First-principles data

| Formula | Space group | System | Functional | Remark | Calculated width of the largest electronic gap close to E_F [eV] | Calculated E_gap (HOMO-LUMO) [eV] | experiment |
|---|---|---|---|---|---|---|---|
| Si2N2O | Cmc2_1, #36 | - | GGA-PBE | - | 5.734 | 5.734 | - |
| TaNbN2 | Cm | - | r²SCAN | - | 0.676 | 0.676 | - |
| ordered BeSe0.75S0.25 | P-43m, #215 | neutral interstitial O (O_{i}), calculated in a cell of 64 atoms | mBJ | - | 3.283 | 3.283 | - |
| In2Ga2P3As | Cmm2, #35 | S replacing As (SAs), on 1 of 4 sublattice sites | r²SCAN | - | 0.942 | 0.000 | - |
| BaSrTi2O6 | Pmm2, #25 | Hf replacing Ti (HfTi) (site 1 of 2), on 1 of 8 sublattice sites | r²SCAN | - | 2.569 | 2.569 | Ba0.5Sr0.5TiO3 (alloy, Pm-3m): optical gap 3.96 eV (film) |
| cubic ZnZrF6 | - | O replacing F (OF), 16.7% O substitution | GGA-PBEsol | - | 4.870 | 0.000 | - |
| tetragonal PbTiO3 | P4mm, #99 | - | GGA-PBEsol | - | 1.695 | 1.695 | - |
| Ge2As2Te5 | P-3m1, #164 | neutral Ge-site vacancy (VGe), calculated in a cell of 36 atoms | MS2 | - | 0.524 | 0.000 | - |
| In3GaSe4 | P3m1 | neutral Se vacancy (site 2 of 4), 32-atom cell | HSE06@PBE | - | 0.813 | 0.813 | - |
| In4Te2SeS | P3m1, #156 | - | PBE0 | - | 1.333 | 1.333 | - |
| ordered GaP0.4As0.6 | Cm, #8 | - | GGA-PBEsol | doubtful: it relaxed to a cell whose proportions differ from the given one's by over 8% | 0.930 | 0.930 | GaP0.4As0.6 (alloy, F-43m): band gap 1.91 eV (300 K) |
| MgSn4GeO6 | Pmm2, #25 | - | r²SCAN | - | 0.333 | 0.333 | - |